When MgZnO2 in P3m1 (at 5 GPa) is calculated with PET-OMat-S (machine-learned potential), the volume is 12 Å³ per atom.
When monoclinic lanthanum palladium nickel oxide La4PdNiO8 in C2/m (at 4.5 gigapascals) is calculated with GGA-PBE (remark: not the ground state), the net moment is 0.1 μB per atom.
When rhombohedral barium iron hafnium oxide BaFe2HfO6 in R32 is calculated with GGA-PBEsol (remark: doubtful), the spin polarisation near the Fermi level is -65.79 %.
When B6P3AsSb2 in Pm is calculated with r2SCAN0, the computed smallest direct gap is 2.041 eV.
We ran GFN1-xTB (tight binding) on orthorhombic niobium tungsten molybdenum selenide NbWMo2Se8 in Pmm2 and found that its bulk modulus is 50 GPa.
When rhombohedral magnesium tin nitride MgSnN2 in R-3m is calculated with GGA-PBEsol, the elastic constant C13 is 57.12 GPa, the elastic constant C33 is 343.2 GPa, the elastic constant C44 is 101.9 GPa, the Poisson's ratio (Hill average) is 0.206, the longitudinal speed of sound in a polycrystal is 7.275 km/s and the transverse speed of sound in a polycrystal is 4.426 km/s.
When TiMoN in I-4m2 (on the lattice of WMoN) is calculated with GGA-PBE, the density of states within about 0.2 eV of the Fermi level is 0.544 states/eV per atom.
We ran GGA-PBE on B5AlN4P2 in Cm and found that its density of states within about 0.4 eV of the Fermi level is 0.118 states/eV per atom.
When rhombohedral FeNi intermetallic in R-3m is calculated with AM05, the density of states within about 0.2 eV of the Fermi level is 0.907 states/eV per atom, the mean Fermi velocity is 3.496 10⁵ m/s, the spin polarisation near the Fermi level is -46.35 %, the largest spin moment on one atom is 2.394 μB and the energy relative to the CsCl type structure is -93.85 meV/atom. As measured, Fe0.5Ni0.5 (alloy, Fm-3m) has an ordered moment of 2.54 μB (single crystal, for Fe, 300 K, disordered, neutron scattering).
We ran GGA-PBE on monoclinic silver gold sulfide AgAu3S2 in C2/m and found that its volume is 23 Å³ per atom.
We ran r²SCAN on orthorhombic molybdenum iron boride MoFe2B4 in Immm (-1.5% [010] uniaxial strain) and found that its density of states within about 0.2 eV of the Fermi level is 0.398 states/eV per atom, its spin polarisation near the Fermi level is -44.24 % and its largest spin moment on one atom is 1.195 μB.
We ran DFT-LDA on inverse perovskite InLa3N (ε_biax = -3% in the (001) plane) and found that its density of states within about 0.2 eV of the Fermi level is 0.525 states/eV per atom.
When Ta2WMo2 in Fmmm is calculated with GGA-PBEsol, the lattice constant a is 3.175 Å, the lattice constant b is 4.566 Å, the lattice constant c is 22.44 Å, the density is 15.06 g/cm³, the mean distance to the nearest neighbour is 2.714 Å and the shortest distance from W to its first shell of neighbours is 2.686 Å.
We ran SevenNet-l3i5 (machine-learned potential) on orthorhombic cadmium tin oxide Cd2SnO4 in Pbam and found that its energy of formation is -1.3 eV per atom.
When tetragonal sodium lutetium bismuth iodide NaLuBiI in P4/mmm is calculated with MACE-MPA-0 (machine-learned potential), the shear modulus (Hill average) is 18.78 GPa, the Young's modulus (Hill average) is 47.80 GPa, the elastic constant C11 is 66.76 GPa, the elastic constant C12 is 39.35 GPa, the elastic constant C13 is 12.09 GPa and the elastic constant C33 is 60.79 GPa.
When SiGe in Pmma (+1.2% uniaxial strain along [001]) is calculated with GGA-PBE (remark: without LO-TO splitting), the top optical phonon is 463 cm⁻¹. As measured, Si0.5Ge0.5 (diamond-type random alloy, Fd-3m) has a highest zone-centre phonon of 490 cm⁻¹ (film, 300 K, Raman scattering).